When the (111) surface plane of tin(IV) fluoride [Fdd2] (another cut) is calculated with r2SCAN+rVV10 (remark: perhaps lowered by a distortion), the specific surface energy is 0.54 J m⁻².
When MgRb3H5 [Immm] is calculated with DFT (r2SCAN), the calculated E_g^dir is 3.06 eV.
We ran PBE0 on SnWO4 [P213] and found that its V/N is 18.0 Å³ per atom. In the lab, SnWO4 (Pnna) shows a volume of 13.65 Å³/atom (diffraction).
When thallium molybdate [C2] is calculated with DFT (r2SCAN), the D_calc is 6.91 g cm⁻³, the energy above the convex hull of competing phases is -85 meV atom⁻¹ and the atomization energy per atom is 4.70 eV atom⁻¹.
When AuPt2Ti [P4/nmm] is calculated with DFT (r2SCAN), the magnetic moment is 0.00 Bohr magnetons per atom.
We ran DFT (r2SCAN) on Gd2CCl [R-3m] and found that its V/N is 20.3 Å³ per atom.
When Hf5Ge3Si [Pnma] is calculated with DFT (r2SCAN), the formation energy is -0.79 eV atom⁻¹.
We ran DFT (r2SCAN) on ZrNa2As2 [P-3m1] and found that its calculated band gap is 0.20 eV.
We ran DFT (r2SCAN) on AuPrSi [P63/mmc] (remark: 4f moments left out) and found that its magnetic moment is 0.00 Bohr magnetons per atom.
When the (001) surface plane of Zn5Cs2O6 [P-4m2] is calculated with r2SCAN+rVV10, the valence band maximum below the vacuum level is 4.00 eV.
We ran r2SCAN+U on MnTlSbO6 [P312] and found that its V/N is 11.9 Å³ per atom.
We ran DFT (r2SCAN) on Co15Ni8B6 [Fm-3m] and found that its largest site-resolved magnetic moment is 2.24 μ_B, its volume magnetization μ_0M is 1.09 T, its magnitude of the spin polarization at the Fermi level is 36 % and its energy gain of the FM state over the most stable alternative spin configuration is 33 meV per magnetic atom.
We ran r2SCAN+rVV10 on ZrPuSb [I4/mmm] and found that its V/N is 26.1 Å³ per atom.
We ran DFT (r2SCAN) on the (30-1) surface plane of Be7Te5Se2 [C2] and found that its semilocal electron affinity χ = E_vac − E_C is 3.11 eV and its semi-local DFT ionization potential (IP) is 5.56 eV.
When SnRuLa [P4/nmm] is calculated with DFT (r2SCAN), the V/N is 25.3 Å³ per atom.
When GdCs5O4 [Cmc21] is calculated with DFT (r2SCAN), the formation energy is -1.74 eV atom⁻¹.